Computed values

Compound	Space group	System	Method	Remark	Computed electronic band gap [eV]	experimental value
Cd$_2$Ga$_2$Sn$_3$	C2/c, No. 15	ordered, space group P$\bar{1}$, 75% unlike pairs	PBEsol+D3	-	0.00	-
AlIn$_2$Sb$_3$	Imm2, No. 44	[100] axis strained uniaxially by +2%	GGA-PBEsol	-	0.00	-
Br$_3$F	Cmc2$_1$, No. 36	at a pressure of 4 GPa	GLLB-SC	-	2.40	-
CaSe2	C2/c	-	r²SCAN	-	0.70	-
GaLuO$_3$	Cmcm, No. 63	-	r²SCAN	-	4.11	-
HgLuSn$_2$	P4/nmm, No. 129	-	r²SCAN	-	0.00	-
STe$_2$Zn$_3$	C222, No. 21	P2-ordered	HSE	-	1.20	-
Al3BAs3Sb	Amm2	-	OFR2	-	0.86	-
Sb$_3$ScSe$_4$Te$_2$	Cm, No. 8	[010] axis strained uniaxially by -2%	GW (G0W0@r2SCAN)	-	1.00	-
STe	P1, No. 1	at a pressure of 2 GPa	vdW-DF3-opt1	-	0.39	-
FeO$_6$RuSr	P$\bar{3}$1c, No. 163	ε$_{biax}$ = -4.5% in the (0001) plane	AM05	-	0.00	-
HfIr$_2$Mg$_2$TiZn$_2$	P$\bar{4}$m2, No. 115	-	SOGGA	-	0.00	-
chloranil (C$_6$Cl$_4$O$_2$)	-	ε$_{biax}$ = +1.5% in the (001) plane	DSH	-	4.43	-
Co$_2$NiTi	P4/mmm, No. 123	-	PBEsol+SOC	-	0.00	-
Nb3MoCu2Al6	P3m1	+3% shear strain between [11-20] and [0001]	r2SCAN-L	-	0.00	-
S$_3$SeVZr	Pm, No. 6	-	MS-B86bl	-	0.00	-
AgFe$_2$S$_4$	Fd$\bar{3}$m, No. 227	-	PBEsol+SOC	not the ground state	0.00	-
InB3P2Sb2	Cmm2	-	HSE	-	0.00	-
post-aragonite calcium carbonate	Pmmn, No. 59	at a pressure of 4 GPa	DD-RSH-CAM	-	8.69	-
calcium thioaluminate	I422, No. 97	[100] axis strained uniaxially by -1.6%	GW (G0W0@r2SCAN)	-	5.36	CaAl2S4 (Fddd): optical gap 4.83 eV (at 13 K, by optical absorption, on a single crystal)
AlPt$_2$Ti	P4/mmm, No. 123	fixed TiCu$_2$Al cell	HSE12	-	0.00	-
ScAuSn	P-6m2	-	HSEsol	-	0.00	-
FeGa$_5$Ta	P4/mmm, No. 123	ε$_{biax}$ = -2.25% in the (001) plane	rSCAN	-	0.00	-
H6 Mg1 Pb1 Sr1	P3m1	-	r²SCAN	-	1.93	-